First-principles data

DFT (r2SCAN) gives tetragonal Ta2PbBaO6 (P4/mmm, No. 123) ((001) biaxial strain, ε = +2%) a DOS within ~0.2 eV of EF of 0.348 states/eV per atom, an E_strain of 12.82 meV atom⁻¹ and a mean in-plane stress σ∥ (positive = tensile) of 7.440 GPa.
rev-vdW-DF2 predicts that B11 AgTi (P4/nmm, No. 129) (+1.6% [110] uniaxial strain) (remark: doubtful) has a ⟨vF⟩ of 3.445 10⁵ m/s.
DFT (r2SCAN) gives tetragonal NiPt2Mg (P4/mmm, No. 123) (FM state) a shear sound speed (polycrystalline) of 2.412 km s⁻¹ and a Debye temperature from elastic constants of 332.1 K.
hybrid DFT (HSE06) gives monoclinic Zn4Cd3SSe6 (Cm, No. 8) a formation energy from the elements of -0.81 eV/atom.
TM gives orthorhombic Zn2CuBa (Cmcm, No. 63) a calculated band gap Eg of 0.00 eV.
SevenNet-l3i5 (machine-learned potential) predicts that Ti3Cr2 (I4/mmm) (remark: without LO-TO splitting) has a highest phonon wavenumber at q = 0 (without LO–TO splitting) of 286 1/cm.
rVV10 gives trigonal Pt3NbS3Se5 (P3m1, No. 156) (+2.25% [0001] uniaxial strain) a DOS within ~0.4 eV of EF of 0.345 states/eV per atom, an E_strain of 0.893 meV atom⁻¹ and a uniaxial stress σ (positive in tension) of 0.602 GPa.
PET-MAD-S 1.6 (machine-learned potential) gives rhombohedral WTa3S6 (R3, No. 146) (+0.8% [11-20] uniaxial strain) an E_strain of 0.407 meV atom⁻¹ and a uniaxial stress σ (positive in tension) of 0.956 GPa.
RS-DDH predicts that rhombohedral HgRb2Cs2Sb2 (R-3m, No. 166) ((0001) biaxial strain, ε = -2%) has a calculated band gap Eg of 1.62 eV.
HISS predicts that orthorhombic Fe3MnB4 (Pmm2, No. 25) has a calculated band gap Eg of 0.00 eV.
DFT (r2SCAN) predicts that orthorhombic Cu2SrO3 (Cmmm, No. 65) (+3% [001] uniaxial strain) has a calculated band gap Eg of 0.00 eV.
CHGNet 0.3.0 (machine-learned potential) predicts that orthorhombic W3Ti2O12 (Pbcn, No. 60) has a lowest optical-branch frequency at the BZ center (negative for an imaginary mode) of 16.41 1/cm.
DFT (r2SCAN) gives Hf2Mn (I4/mmm) a volumetric mass density of 12.80 g cm⁻³, a mean nearest-neighbour (NN) spacing of 2.720 Å, an a of 3.202 Å, a cell length c of 10.42 Å and a mean distance between the hafnium site and the 14 closest atoms of 3.073 Å.
PBEsol+DMFT gives orthorhombic Al3Ti3Co2 (Pmmm, No. 47) (in the Co2Cu3Al3 lattice) a maximum PM-phase persistent d-shell moment of 0.134 μB, a largest unscreened (instantaneous) d-shell local moment of 1.651 μB and a ratio of the quasiparticle effective mass to the band mass of 1.214.
SevenNet-l3i5 (machine-learned potential) gives Sc2FeCo3 (R-3m) a second-order elastic constant C44 of 25.26 GPa, a ν (Hill average) of 0.359, a polycrystalline longitudinal sound velocity of 4.808 km s⁻¹, a shear sound speed (polycrystalline) of 2.253 km s⁻¹ and a Debye temperature from elastic constants of 315.8 K.
PET-OMat-S (machine-learned potential) predicts that rhombohedral Al4NiPt2 (R-3m, No. 166) has a formation energy from the elements of -0.90 eV/atom.
hybrid DFT (HSE06) gives hexagonal AlZnTi (P63/mmc, No. 194) (-1% [1-100] uniaxial strain) a calculated band gap Eg of 0.00 eV.
DFT (r2SCAN) predicts that monoclinic ordered Hf0.75Zr0.25PdGe (Cm, No. 8) (-1% [100] uniaxial strain) has a V/N of 17.4 A^3/atom.
MACE-MPA-0 (machine-learned potential) gives hexagonal ZnNb4C2As (P-6m2, No. 187) a second-order elastic constant C44 of 104.7 GPa, a ν (Hill average) of 0.291, a polycrystalline longitudinal sound velocity of 6.137 km s⁻¹, a shear sound speed (polycrystalline) of 3.331 km s⁻¹ and a Debye temperature from elastic constants of 451.3 K.
r2SCAN+rVV10 predicts that trigonal Mn2GeI6 (P-31m, No. 162) has a bulk modulus B of 19 GPa.
DFT (r2SCAN) predicts that tetragonal BiNiAu6 (P4/mmm, No. 123) (remark: without LO-TO splitting) has a highest phonon wavenumber at q = 0 (without LO–TO splitting) of 152 1/cm.
SevenNet-0 (machine-learned potential) predicts that orthorhombic CuPt2Pd2 (Cmcm, No. 63) has a bulk modulus B of 186 GPa.
PET-OMat-S (machine-learned potential) predicts that Sc2Ni6B (Fm-3m) (+2.4% uniaxial strain along [110]) has an E_strain of 2.017 meV atom⁻¹ and a uniaxial stress σ (positive in tension) of 2.139 GPa.
PET-OMat-S (machine-learned potential) gives monoclinic Ni2Pt2RuMn (P2/m, No. 10) a Debye temperature from elastic constants of 330.9 K.
DFT-PBEsol gives monoclinic ZrCaK2Se4 (P2/m, No. 10) a formation energy from the elements of -1.51 eV/atom.
SevenNet-0 (machine-learned potential) predicts that Tl2Cu2TiSe4 (C2/m) has a lowest optical-branch frequency at the BZ center (negative for an imaginary mode) of -91.91 1/cm.
rev-vdW-DF2 gives hexagonal MoS2 (P-6m2, No. 187) a V/N of 18.4 A^3/atom. In the lab, MoS2 (R3m) shows a volume of 17.73 Å³/atom (diffraction).
AM05 predicts that WNi4 (I4/m) has a calculated band gap Eg of 0.00 eV.
DFT-PBEsol gives MgLaLuO4 (Aem2) (remark: doubtful) a harmonic average of the effective mass of holes over crystal directions of 1.828 m₀.
MACE-MPA-0 (machine-learned potential) predicts that cubic InGd3O (Pm-3m, No. 221) has a formation energy from the elements of -1.48 eV/atom.
DFT (r2SCAN) gives tetragonal Ni2LuSi3 (I4/mmm, No. 139) (in the ScNi2Si3 lattice) a mean nearest-neighbour (NN) spacing of 2.349 Å and a mean distance between the lutetium site and the 16 closest atoms of 2.965 Å.
DFT-PBEsol predicts that monoclinic Co7Ta2 (C2/m, No. 12) (remark: doubtful: it relaxed to a cell whose proportions differ from the given one's by over 8%) has a V/N of 11.7 A^3/atom.